Computed values

LaScHf2O7 (C2), C2 order with 100% unlike pairs by revPBE -> calculated band gap 4.43 eV
ZrSiO4 (Cmmm) by DFT-HSE06 -> calculated band gap 3.09 eV; vs measured: ZrSiO4 (body-centred tetragonal, I41/amd): band gap 6.5 eV (approximate)
Cd2SeTe (P3m1) by PBE+D3(BJ) -> calculated band gap 0.22 eV
AlGaSe3 (C2/m, no. 12), biaxial ε∥ = -1%, (001) plane by DFT-PBE -> calculated band gap 0.22 eV
Hf7Ba2Se16 (R-3, no. 148) by DFT (LDA) -> calculated band gap 1.00 eV
In4NP3 (R3m, no. 160), -3% [1-100] uniaxial strain by DFT-HSE06 (remark: doubtful: the step to a band edge, which was taken from another method's bands, may not hold here) -> calculated band gap 0.00 eV
MgCaAsI (Pmm2, no. 25) by GW (G₀W₀@PBE) -> calculated band gap 2.02 eV
Zr2HfO6 (Immm, no. 71), external pressure of 8 GPa by DFT-r2SCAN -> calculated band gap 4.07 eV
Cd3Se2Te (P3m1), +3% biaxial strain in the (0001) plane by B3LYP -> calculated band gap 1.20 eV
CsBrF6 (R-3), -1.5% uniaxial strain along [0001] by PBE0@PBE -> calculated band gap 6.14 eV
T2-Al2MgC2, biaxially strained by -2.4% in the (11-20) plane, cell otherwise fixed by DFT-HSE06 -> calculated band gap 2.45 eV
HfZrO4 (P-4m2, no. 115), biaxially strained by +2% in the (001) plane, cell otherwise fixed by GW (G₀W₀@PBEsol) -> calculated band gap 5.60 eV
WSTe (R3m, no. 160) by GW (G₀W₀@PBE) -> calculated band gap 0.78 eV
Sn5Ge11 (Pmm2, no. 25) by DFT-r2SCAN -> calculated band gap 0.00 eV
WZ InP, -1% [0001] uniaxial strain by HSE06@PBE -> calculated band gap 1.38 eV; vs measured: InP (P63mc): band gap 1.42 eV (nanostructure, 300 K, photoluminescence)
PbSiO3 (Pm-3m, no. 221) by DFT-HSE06 -> calculated band gap 2.84 eV
TaS2, sheet by DFT-HSE06 -> calculated band gap 0.00 eV
MoW2Si6 (C222, no. 21) by mBJ -> calculated band gap 0.00 eV
SiSn (P63mc, no. 186), external pressure of 6 GPa by HSE06@PBE -> calculated band gap 0.96 eV
NbHfSe2Te2, sheet by DFT-PBEsol -> calculated band gap 0.00 eV
HfSi5C6 (P3m1, no. 156) by HSE06@PBE -> calculated band gap 1.91 eV
CdCo4Fe2Si (R-3m, no. 166), at the lattice parameters of Fe2Co4ZnSi by DFT-PBEsol -> calculated band gap 0.00 eV
NbWReS6, sheet, +1% uniaxial strain in its plane, at right angles to a shortest lattice vector by GLLB-SC -> calculated band gap 1.80 eV
SnAu2MgSe4 (C2/m, no. 12) by DFT-PBE -> calculated band gap 0.00 eV
NiTi5BSi2 (Amm2, no. 38), biaxially strained by +2% in the (001) plane, cell otherwise fixed by DFT-PBEsol -> calculated band gap 0.00 eV
SnGeN2 (P21/c) by PBE0 -> calculated band gap 2.52 eV
KMgLaH6 (P3m1), on the lattice of KMgYH6 by vdW-DF-C09 -> calculated band gap 2.75 eV
TiSrO3 (Amm2, no. 38) by GW (G₀W₀@PBE) -> calculated band gap 3.48 eV; vs measured: TiSrO3 (cubic perovskite, Pm-3m): band gap 3.2 eV
Ti3HfO8 (P-42m, no. 111) by PBE0 -> calculated band gap 4.87 eV
MoWO6, sheet, uniaxially strained by -1.2% along a shortest lattice vector by HSE06@PBE -> calculated band gap 2.99 eV
HfNbN2 (P-6m2), +2% uniaxial strain along [11-20] by DFT-PBE -> calculated band gap 0.00 eV
InSe (R3m, no. 160) by PBE+D3(BJ) -> calculated band gap 0.32 eV; vs measured: band gap 1.22 eV (modulated reflectance at room temperature)